Computed values

WC run on tetragonal Na2NiO2 [I4/mmm, #139] (remark: not the ground state) finished: largest spin moment on one atom = 1.285 μB
PBE+U run on tetragonal Na4MnF7 [I-4m2, #119] finished: largest spin moment on one atom = 3.830 μB
PBE run on cubic TmAu [Pm-3m, #221], at the lattice parameters of TmHg finished: largest spin moment on one atom = 1.322 μB
PBE+U run on MgMnO2 [I41/amd] finished: largest spin moment on one atom = 4.590 μB
PBE+U run on Cs3K3MnO4 [P63mc] finished: largest spin moment on one atom = 4.500 μB
PBE run on half-Heusler VNiSb finished: largest spin moment on one atom = 1.735 μB
PBEsol run on tetragonal BaMnSb2 [I4/mmm, #139], +3% biaxial strain parallel to (001) finished: largest spin moment on one atom = 3.681 μB, energy relative to the unstrained cell = 12.33 meV/atom, mean in-plane stress, positive in tension = 2.229 GPa [expt.: BaMnSb2 (I4/mmm): ordered moment 3.95 μB (for Mn, at 4 K, by neutron diffraction, on a single crystal)]
PBE run on monoclinic K2Mn2O3 [P2_1/c, #14], -1.5% biaxial strain parallel to (100) finished: largest spin moment on one atom = 4.337 μB, energy relative to the unstrained cell = 2.461 meV/atom, mean in-plane stress, positive in tension = -1.492 GPa
PBE run on FePb2TaO6 [Fm-3m], on the lattice of ScPb2TaO6 finished: largest spin moment on one atom = 4.018 μB [expt.: unstrained FePb2TaO6 (alloy, R3m): ordered moment 3.08 μB (for Fe, 10 K, neutron powder diffraction)]
PBEsol run on LiMnF3 [R-3] finished: largest spin moment on one atom = 4.081 μB
PBE+U run on monoclinic Ti4Cr2Ag3O13 [C2/m, #12] finished: largest spin moment on one atom = 2.780 μB
r2SCAN run on Rb2K2Co3O5 [P-1] finished: largest spin moment on one atom = 2.520 μB
r2SCAN run on rhombohedral Na3Fe3MnO8 [R-3m, #166] finished: largest spin moment on one atom = 4.120 μB
PBEsol run on rhombohedral MnCo3PbGa3 [R3, #146], -2% biaxial strain parallel to (0001) finished: largest spin moment on one atom = 2.978 μB, energy relative to the unstrained cell = 5.566 meV/atom, mean in-plane stress, positive in tension = -3.375 GPa
PBE run on rhombohedral MnVO3 [R-3, #148], under 3 GPa finished: largest spin moment on one atom = 4.034 μB
PBE run on VAsBr, sheet, +2% biaxial strain in its plane (remark: doubtful: the smearing may have much effect on the result) finished: largest spin moment on one atom = 0.538 μB